Formula & Space group & Case & Functional & Remark & Result & experiment \\
\hline
Bi2Sb2SeSTe4 & - & neutral Te vacancy (site 4 of 4) in a sheet, 20-atom cell & r2SCAN+D3(BJ) & - & computed maximum bandgap in the neighbourhood of the Fermi energy 0.382 eV; computed E$_{LUMO}$ − E$_{HOMO}$ 0.382 eV & - \\
MgO & #166 & -2.4% biaxial strain in the (111) plane & r2SCAN & - & computed maximum bandgap in the neighbourhood of the Fermi energy 5.660 eV; computed E$_{LUMO}$ − E$_{HOMO}$ 5.660 eV & unstrained MgO (Fm-3m): band gap 7.8 eV \\
rhombohedral BiI$_3$ & - & - & PBE+D3(BJ) & - & cell volume per atom 42.2 Å³ per atom & volume 42.23 Å³/atom (diffraction) \\
ordered PbS$_{0.5}$Se$_{0.5}$ & #166 & - & r2SCAN & - & computed maximum bandgap in the neighbourhood of the Fermi energy 0.732 eV; computed E$_{LUMO}$ − E$_{HOMO}$ 0.732 eV & PbS0.5Se0.5 (alloy, Fm-3m): band gap 0.33 eV (300 K) \\
Sn$_2$CuAu & #156 & - & PBE+D3(BJ) & - & density of electronic states g(E) within roughly 0.4 eV on either side of the Fermi level 0.336 states/eV per atom & - \\
Li$_2$GeO$_3$(100) & #36 & thickness t = 9.7 Å & PBE+D3(BJ) & - & computed minimum direct energy gap 3.898 eV & bulk Li2GeO3 (Cmc21): optical gap 6.0 eV \\
w-BN & P63mc & O substituting for N, 1 in 18 & SevenNet-l3i5 (machine-learned potential) & - & ΔE$_{sub}$ -0.86 eV & - \\
SnGe$_4$C & #156 & Sb$_{\mathrm{Sn}}$, substituted fraction x = 1/4 & MS2 & - & density of electronic states g(E) within roughly 0.4 eV on either side of the Fermi level 0.186 states/eV per atom & - \\
SnHfO$_4$(100) & #65 & thickness t = 13.7 Å & PBE & - & γ$_{surf}$ 0.87 J/m2 & - \\
Ga$_5$InN$_6$ & #156 & V$_{\mathrm{N}}$[0] (site 5 of 6), 36 atoms per supercell, pure elements as reference & MACE-MPA-0 (machine-learned potential) & - & energy of formation 2.61 eV & - \\
Ni$_2$CoFe$_3$ & #123 & - & MACE-MPA-0 (machine-learned potential) & - & bulk modulus 160 GPa & - \\
Ti$_2$ZrGeO$_8$ & #6 & V$_{\mathrm{O}}$[0] (site 7 of 8), 24 atoms per supercell, pure elements as reference & r2SCAN & - & energy of formation 6.19 eV & - \\
ordered In$_{0.5}$Ga$_{0.5}$N(100) & #31 & thickness t = 6.8 Å & HSE06@PBE & - & valence band maximum below the vacuum level 6.29 eV & - \\
Ga2SeS & - & sheet & vdW-DF & doubtful & conduction band minimum below the vacuum level 3.58 eV & - \\
Be$_3$MgO$_4$(11-20) & #156 & thickness t = 5.7 Å & PBE & - & mean NN distance 1.617 Å; vertical distance between the film's topmost and bottommost nuclei 4.907 Å; shortest nearest-neighbor distance 1.531 Å & - \\
W3MoSe4Te4 & Cm & - & PET-OMat-S+D3(BJ) (machine-learned potential) & - & enthalpy of formation -0.34 eV/atom & - \\
Ta2O5 & Cmmm & Zr substituting for Ta, 1 in 8 & MACE-MPA-0 (machine-learned potential) & - & ΔE$_{sub}$ 0.26 eV & - \\
Ga$_2$AlAs$_3$ & #119 & Ga$_{\mathrm{Al}}$[0], 54 atoms per supercell, pure elements as reference & r2SCAN & doubtful: it includes the strain energy of another functional's geometry & energy of formation 0.36 eV & - \\
β-Ga$_2$O$_3$ & - & - & SevenNet-l3i5 (machine-learned potential) & - & cell volume per atom 11.0 Å³ per atom & volume 10.44 Å³/atom (273 K, diffraction) \\
ZrTaC2 & R-3m & - & SCAN & - & density of electronic states g(E) within roughly 0.4 eV on either side of the Fermi level 0.268 states/eV per atom & - \\
Li6CoCl8 & I4/mmm & Mg substituting for Li, 1 in 12 & PBEsol & doubtful & ΔE$_{sub}$ -0.39 eV & - \\
BaLaAl2Si2 & P6/mmm & neutral Al vacancy, 36-atom cell & PBEsol & - & density of electronic states g(E) within roughly 0.4 eV on either side of the Fermi level 0.624 states/eV per atom & - \\
CoVB$_2$ & #119 & - & r2SCAN & - & cell volume per atom 8.3 Å³ per atom & - \\
zinc blende Si$_{0.5}$Ge$_{0.5}$(110) & - & hydrogen-terminated film, 5.9 Å thick & WC & - & computed minimum direct energy gap 1.442 eV & - \\